{"compound": "Cu2Al3", "space_group": "P-3m1", "method": "HSE06", "lowest ω_opt(Γ) (< 0 if imaginary) [1/cm]": 125.8}
{"compound": "Bi4As2Se3", "space_group": "P-3m1, trigonal", "method": "SevenNet-l3i5+D3(BJ) (machine-learned potential)", "enthalpy of formation [eV per atom]": -0.22}
{"compound": "ReNi5", "space_group": "P-62m", "method": "r²SCAN", "enthalpy of formation [eV per atom]": 0.04}
{"compound": "AlInBAs3", "space_group": "Pmn2_1, orthorhombic", "method": "r²SCAN", "remark": "without LO-TO splitting", "highest-frequency Γ mode without LO–TO splitting [1/cm]": 590}
{"compound": "CsMgAgTe2", "space_group": "I-4m2", "method": "PBEsol", "n∞ (orientational average)": 2.521}
{"compound": "TlCl2Br", "space_group": "Cm, monoclinic", "method": "HSE06+D3", "volume [Å3/atom]": 30.9}
{"compound": "PdRb2F3I", "space_group": "Amm2, orthorhombic", "method": "PBEsol", "volume [Å3/atom]": 23.1}
{"compound": "RuNbK2O6", "space_group": "Fm-3m, cubic", "method": "r²SCAN", "volume [Å3/atom]": 12.2}
{"compound": "Ga2Cr5Zr", "space_group": "P-4m2, tetragonal", "method": "HSE06", "enthalpy of formation [eV per atom]": 0.76}
{"compound": "MoNb3W4", "space_group": "Cm, monoclinic", "system": "under biaxial strain of +0.75% in the (001) plane", "method": "PBEsol", "remark": "without LO-TO splitting", "highest-frequency Γ mode without LO–TO splitting [1/cm]": 275}
{"compound": "Ga4C3", "space_group": "R-3m, rhombohedral", "method": "r²SCAN", "enthalpy of formation [eV per atom]": 0.41}
{"compound": "ZnP2", "space_group": "Pna21", "method": "PBEsol", "volume [Å3/atom]": 19.3, "measured": "ZnP2 (P43212): volume 19.82 Å³/atom (diffraction)"}
{"compound": "Ca4Cu2SbAsBi2", "space_group": "Cm", "method": "r²SCAN", "density ρ [g/cc]": 5.589, "mean distance to the closest neighbouring atom [Å]": 2.793, "cell length a [Å]": 17.26, "b-axis lattice constant [Å]": 4.361, "c lattice constant [Å]": 7.120, "conventional-cell β [degrees]": 90.98}
{"compound": "Bi2CaSO3", "space_group": "Cm, monoclinic", "method": "r²SCAN", "conduction-band effective mass [m_e]": 0.48}
{"compound": "Ba2MgS2Br2", "space_group": "I4/mmm", "method": "HSE06+BSE", "binding energy E_bind of the lowest momentum-direct exciton [eV]": 0.537, "n(589 nm) with excitonic effects": 2.214}
{"compound": "Lu4Te3S3", "space_group": "Pm", "method": "PBEsol", "computed energy gap [eV]": 0.46}
{"compound": "NaKAuAs", "space_group": "Ama2", "method": "HSE06", "computed lowest direct band-gap energy E_dir [eV]": 1.417}
{"compound": "In2Sr", "space_group": "I4_1/amd, tetragonal", "method": "BLYP", "DOS within ~0.2 eV of EF [states/eV per atom]": 0.636}
{"compound": "InNi2Y", "space_group": "R-3m, rhombohedral", "method": "PBEsol", "volume [Å3/atom]": 17.3}
{"compound": "Ni2HfSi2", "space_group": "I4/mmm, tetragonal", "system": "uniaxial strain ∥ [001]: -1%", "method": "PBEsol", "phonon-limited basal-plane resistivity at 300 K [uOhm cm]": 15.21, "ρph(300 K) along c [uOhm cm]": 8.566, "electron-phonon coupling strength λ": 0.299, "electron mean free path at 300 K [nm]": 8.653}
{"compound": "NbNi5", "space_group": "F-43m", "method": "r²SCAN", "lowest ω_opt(Γ) (< 0 if imaginary) [1/cm]": 103.3}
{"compound": "Mo5Lu", "space_group": "P4/mmm, tetragonal", "system": "uniaxial strain ∥ [100]: +1%", "method": "r²SCAN", "volume [Å3/atom]": 17.0}
{"compound": "HfNbTi2N2", "space_group": "Pm", "method": "r²SCAN+SOC", "DOS within ~0.2 eV of EF [states/eV per atom]": 0.434}
{"compound": "Al3Hf6C2N", "space_group": "C2/m, monoclinic", "method": "PET-OMat-S (machine-learned potential)", "compression modulus [GPa]": 135}
{"compound": "Na2GaF5", "space_group": "P4/mmm", "method": "r²SCAN", "lowest ω_opt(Γ) (< 0 if imaginary) [1/cm]": -118.0, "mean electronic dielectric constant ε∞": 1.820, "n∞ (orientational average)": 1.349, "birefringence Δn (ne − no)": 0.023}
{"compound": "TaAg3SSe3", "space_group": "R3m, rhombohedral", "system": "(0001) in-plane biaxial strain of -2.25%, no out-of-plane cell relaxation", "method": "PBEsol", "computed lowest direct band-gap energy E_dir [eV]": 2.099}
{"compound": "PtNb", "space_group": "P4/nmm, tetragonal", "system": "with the lattice vectors of WPt", "method": "PBEsol", "phonon-limited basal-plane resistivity at 300 K [uOhm cm]": 9.629, "ρph(300 K) along c [uOhm cm]": 15.84, "electron-phonon coupling strength λ": 0.347, "electron mean free path at 300 K [nm]": 9.476}
{"compound": "Zr4CN", "space_group": "Cmmm", "system": "+2% biaxial strain in the (010) plane", "method": "PET-OMAD-S (machine-learned potential)", "volume [Å3/atom]": 16.6}
{"compound": "YSeO3F", "space_group": "P2_1/m, monoclinic", "system": "uniaxial strain ∥ [100]: +0.75%", "method": "r²SCAN", "lowest ω_opt(Γ) (< 0 if imaginary) [1/cm]": 49.15, "mean electronic dielectric constant ε∞": 2.810, "n∞ (orientational average)": 1.676}
{"compound": "TiZrTe4", "space_group": "P2/m, monoclinic", "system": "under biaxial strain of -1.2% in the (100) plane", "method": "LDA", "remark": "doubtful", "DOS within ~0.2 eV of EF [states/eV per atom]": 0.350}
{"compound": "BiCdSbF8", "space_group": "Cm, monoclinic", "system": "with the lattice vectors of MgBiSbF8", "method": "r²SCAN+D3(BJ)", "remark": "without LO-TO splitting", "highest-frequency Γ mode without LO–TO splitting [1/cm]": 566}
{"compound": "Mo2S2SeTe", "space_group": "Cm, monoclinic", "system": "under biaxial strain of +2% in the (100) plane", "method": "HSE06+D3(BJ)", "lowest ω_opt(Γ) (< 0 if imaginary) [1/cm]": 110.8}